Simulation summary

Experimentally, unstrained VNi3 (I4/mmm) has a = 3.522, c = 7.184 Å (diffraction).
Task: estimate the DFT-PBEsol result for D022 VNi3 (+1% uniaxial strain along [001]).
Answer: length of lattice vector a 3.468 angstrom, cell parameter along the c axis 7.181 angstrom, crystallographic density Dx 8.729 g/cm3, mean distance to the closest neighbouring atom 2.452 angstrom, shortest Ni–neighbor distance in the first coordination shell 2.452 angstrom and maximum first-shell bond length around nickel 2.496 angstrom

Task: estimate the RPBE result for CuGaF2Cl2 in P4mm, No. 99 (remark: doubtful: it includes the strain energy of another functional's geometry).
Answer: E_form -1.1 eV per atom

Q: What does PET-OMAD-S (machine-learned potential) give for TaNb4C5 in C2/m, No. 12 (+3% uniaxial strain along [010], other dimensions held)?
A: The E(ε) − E(0) is 13.03 meV atom⁻¹ and the uniaxial stress (tension positive) is 12.53 GPa.

Q: What does HSE06@PBE give for Pb6HgZnSe8 in P2/m, No. 10?
A: The theoretical minimum direct band gap is 1.241 eV.

Task: estimate the SevenNet-l3i5 (machine-learned potential) result for Ga5BAs6 in P3m1, No. 156 (+3% biaxial strain in the (10-10) plane).
Answer: E(ε) − E(0) 13.71 meV atom⁻¹ and ⟨σ∥⟩ (tension positive) 3.255 GPa

Q: What does DFT-PBE give for FeMnNi in I4mm, No. 107 (remark: not the ground state)?
A: The mean atomic volume is 11 Å³ per atom.

Task: estimate the DFT-PBEsol result for NaLaZr2O6 in Fm-3m.
Answer: mean atomic volume 14 Å³ per atom

Task: estimate the MACE-MPA-0 (machine-learned potential) result for GaAl2P3 in I-4m2, No. 119 (-2% biaxial strain in the (100) plane).
Answer: E(ε) − E(0) 9.126 meV atom⁻¹ and ⟨σ∥⟩ (tension positive) -3.537 GPa